Simulation summary

Crystal & Symmetry & Functional & Remark & Result & experiment \\
\hline
NaBaBi & P-62m & HSE06 & - & cell volume per atom 37 Å³/atom & volume 36.16 Å³/atom (diffraction) \\
CaP & P-62m & PBE & - & cell volume per atom 24 Å³/atom & - \\
RhPdIn2 & Fm-3m & r2SCAN & - & heat of formation -0.5 eV atom⁻¹ & - \\
Gd2MgTe4 & Imma & r2SCAN & - & cell volume per atom 33 Å³/atom & - \\
Yb3CdIn2 & P-3m1 & r2SCAN & - & cell volume per atom 27 Å³/atom & - \\
Ti5Rh3 & Im-3m & PBE & - & cell volume per atom 15 Å³/atom & - \\
FeF3·2H2O & C2/m & r2SCAN+U+rVV10 & - & cell volume per atom 9 Å³/atom & - \\
MnPO4·6H2O & P1 & r2SCAN+U+rVV10 & the magnetic order is undecided & net spin moment 0.2 μB/atom & - \\
LiMnOF2 & Cc & r2SCAN & - & mass per unit volume 3.81 g cm⁻³; cohesion energy 4.53 eV atom⁻¹ & - \\
Mn2FeAl & P4mm & r2SCAN & - & cell volume per atom 13 Å³/atom & - \\
Ba2SrTaO6 & I4/m & HSE06 & - & theoretical E_gap 0.3 eV & - \\
LaPt2 & Cmmm & PBE & - & bulk modulus B_0 106 GPa & - \\
ThNI & P4/nmm & HSE06 & - & theoretical E_gap 3.6 eV & - \\
Mn3Si3B2O12 & Ia-3d & r2SCAN+U & - & modulus of rigidity (G) 78 GPa; Young's modulus E 208 GPa & - \\
LiNbRhGa & F-43m & HSE06 & - & theoretical E_gap 1.0 eV & - \\
WPO4 & Amm2 & r2SCAN & - & maximum local magnetic moment 0.85 μB; magnetic polarization J 0.00 T; E(lowest non-FM order) − E(FM) -83 meV per magnetic atom & - \\
LuCoBe & Pnma & r2SCAN & - & cell volume per atom 14 Å³/atom & - \\
KCrVO6 & P-1 & r2SCAN+rVV10 & - & net spin moment 0.0 μB/atom & - \\
Hf3W3In2 & P4/mmm & r2SCAN & - & heat of formation -0.1 eV atom⁻¹ & - \\
ScOs2 & Fd-3m & r2SCAN & - & net spin moment 0.0 μB/atom & - \\
UCoSi & Pnma & r2SCAN & the magnetic order is undecided & net spin moment 0.0 μB/atom & - \\
RbMgAs & P-6m2 & r2SCAN & - & cell volume per atom 32 Å³/atom & - \\
NiThO3 & Pm-3m & r2SCAN+U+rVV10 & - & heat of formation -2.6 eV atom⁻¹ & - \\
CaUF5 & P4/mmm & r2SCAN & - & net spin moment 0.0 μB/atom & - \\
B2 MnZn & Pm-3m & r2SCAN & - & magnetisation μ₀M with spins free to rotate 0.95 T; stabilization energy of the lowest collinear or noncollinear state relative to the ferromagnet 92 meV per magnetic atom & - \\
half-Heusler LiGaSi & - & r2SCAN & - & theoretical minimum direct energy gap 1.48 eV & - \\
Na8UP & P4/nmm & r2SCAN & - & maximum local magnetic moment 2.37 μB; modulus of the electron spin polarization P(E_F) 15 % & - \\
Co2In2Cr7S16 & R3m & r2SCAN & - & theoretical minimum direct energy gap 0.57 eV & - \\
Zn2NiAl3O8 & R3m & r2SCAN+U & - & net spin moment 0.2 μB/atom & - \\
Ag5Au3Hg4P8 & P2/m & HSE06 & - & theoretical minimum direct energy gap 0.58 eV & - \\
Mg2H3(BH4) & C2 & HSE06 & - & theoretical minimum direct energy gap 5.22 eV; mass per unit volume 0.88 g cm⁻³; energy above the convex hull of competing phases 47 meV atom⁻¹ & - \\
KRh2As2 & I4/mmm & r2SCAN+rVV10 & - & net spin moment 0.0 μB/atom & - \\